r2SCAN meta-GGA run on alpha-P3N5 (space group C2/c) finished: K0 = 153 GPa [experiment: P3N5 (Imm2): bulk modulus 116 GPa (powder, synchrotron XRD in a diamond anvil cell to 32.6 GPa)]
r2SCAN meta-GGA run on orthorhombic Mn2RaN2 (space group Pnma) finished: K0 = 67 GPa
r2SCAN meta-GGA run on Mn3FeIrPd3 (space group P4mm) finished: K0 = 157 GPa
r2SCAN meta-GGA run on LiBa2BrO6 (space group Fm-3m) finished: K0 = 91 GPa